Simulation summary

Calculations on Cs2AgInCl6 double perovskite (Fm-3m) with HSE06+D3 yield a formation energy of -1.66 eV per atom.

Calculations on corundum-type Mg4O9Ta2 with HSEsol yield an electronic permittivity of 3.49.

Experiment gives TiB (Pnma) a volume of 10.67 Å³/atom (diffraction). With SCAN, we obtain for TiB (Pnma) a volume of 10.5 Å³ per atom.

Measurements on Gd (P63/mmc) find a volume of 33.05 Å³/atom (106 K, diffraction). Calculations on hcp Gd (P63/mmc, No. 194) with rev-vdW-DF2 yield a volume of 31.6 Å³ per atom.